CoAg2Cu [Pmm2], at 6 GPa | DFT (PBEsol) | V/N 13.4 A^3/atom
rubidium bromide [Pm-3m], [001], [110] shear strain component = +6.75% | GW (G0W0 from PBE) | calculated E_gap 6.89 eV [measured: unstrained RbBr (Fm-3m): band gap 7.7 eV (single crystal)]
TiSiO4 [Cmmm], +1.6% uniaxial strain along [100] | hybrid DFT (HSE06) | calculated E_g (direct) 2.659 eV
Al4PSb3 [Pmm2], under biaxial strain of +1% in the (001) plane | DFT (PBE) | V/N 27.9 A^3/atom
TiSnS4 [I-4], -1.5% uniaxial deformation along [001] | DFT (r2SCAN) | V/N 27.1 A^3/atom
Si3Ge3N8 [Pm], under biaxial strain of -0.5% in the (001) plane | DFT (PBE) | unit-cell parameter a 7.827 Å | b 2.999 Å | cell parameter along the c axis 7.908 Å | mass density 4.257 g cm⁻³ | average distance from each atom to its closest neighbor 1.769 Å | minimum distance from Ge to its nearest neighbors 1.819 Å
BaSrHf2O6 [P4/mmm], under biaxial strain of +2% in the (100) plane | DFT (PBEsol) | calculated E_g (direct) 3.675 eV
cubic perovskite PbSnO3 [Pm-3m], started as Pmmm | GW (G0W0 from PBE) | calculated E_gap 2.64 eV [measured: PbSnO3 (Fd-3m): band gap 2.8 eV (powder, UV-vis diffuse reflectance)]